DFT results

## SrMgZrPt2 [I-4m2]
r²SCAN results
volume: 22.7 Å³/atom

## Dy3CuSnSe7 [P63]
r²SCAN results
volume: 24.3 Å³/atom

## Ag8SiTe6 [Pmn21]
r2SCAN+rVV10 results
volume: 25.6 Å³/atom

## Sr2IrInN [P4/mmm]
r²SCAN results
volume: 23.5 Å³/atom

## superhydrous phase B (Mg10Si3O14(OH)4) [Pnnm]
r²SCAN results
volume: 8.9 Å³/atom
experimental value: Mg10Si3O14(OH)4 (Pnn2): volume 8.94 Å³/atom (diffraction)

## Zr4C2BiSb [P-6m2]
r²SCAN results
volume: 18.4 Å³/atom

## Cr2Rh9Pd [P4/mmm]
r²SCAN results
volume: 13.7 Å³/atom

## Sc3AuC [Pm-3m]
r²SCAN results
volume: 17.9 Å³/atom

## HfZrSi2 [Amm2]
r²SCAN results
volume: 17.2 Å³/atom

## ScMgRh4Al2 [P4/mmm]
r²SCAN results
volume: 14.3 Å³/atom

## Ca3La5 [P4/mmm]
r²SCAN results
volume: 40.4 Å³/atom

## BaRh2Ga5 [Immm]
r²SCAN results
volume: 19.8 Å³/atom

## AgMnZrS4 [Imma]
r²SCAN results
volume: 21.1 Å³/atom

## Ba6Sr2Cu7CoO24 [Pmm2]
r²SCAN results
volume: 12.2 Å³/atom

## LiTaSiO5 [P21/c]
r²SCAN results
volume: 11.9 Å³/atom
experimental value: volume 11.91 Å³/atom (diffraction)

## Sc2Ir3Si5 [Ibam]
r²SCAN results
volume: 15.7 Å³/atom

## La4Sb2N2S [C2/m]
r2SCAN+rVV10 results
volume: 27.1 Å³/atom

## Zr3Au4Ge4 [Pm]
r²SCAN results
volume: 19.3 Å³/atom

## AlCl4 [C2/m]
r2SCAN+rVV10 results
volume: 26.6 Å³/atom

## LaY2Te3 [P-3m1]
r2SCAN+rVV10 results
volume: 30.4 Å³/atom

## RbNa2Np2O7 [I4/mmm]
r²SCAN results
volume: 15.1 Å³/atom

## YNiCu [P-6m2]
r²SCAN results
volume: 17.6 Å³/atom

## Ca3Mn2WO9 [P21/c]
r2SCAN+U results
volume: 11.4 Å³/atom

## La2SeS2 [P-3m1]
r2SCAN+rVV10 results
volume: 27.8 Å³/atom

## TlPuH2Br8 [P-1]
r2SCAN+rVV10 results
volume: 31.2 Å³/atom

## LiGaH3 [P21/c]
r²SCAN results
volume: 11.7 Å³/atom

## BaGeO3 [P-1]
r²SCAN results
volume: 18.2 Å³/atom

## AgAt [F-43m]
r2SCAN+rVV10 results
volume: 37.5 Å³/atom

## La2CoIr [Amm2]
r²SCAN results
volume: 24.3 Å³/atom

## La3PdAl3Si2 [P-62m]
r²SCAN results
volume: 22.3 Å³/atom

## MnNi2Pt [P4/mmm]
r²SCAN results
volume: 12.6 Å³/atom

## La2Pd3AuP4 [P-4m2]
r²SCAN results
volume: 18.4 Å³/atom